As measured, AuGaLi2 (F-43m) has a = 6.188 Å. When AuGaLi2 (space group F-43m) is calculated with RPBE, the a-axis lattice constant is 6.3134 Å.